AgMo6Te6 (C2/m): calculated and measured properties

Volume. In the lab it is 24.63 Å³/atom (diffraction). Calculations give 27.55 Å³/atom with GGA-PBE, 25.31 Å³/atom with r²SCAN+D4 and 25.08 Å³/atom with r²SCAN+rVV10.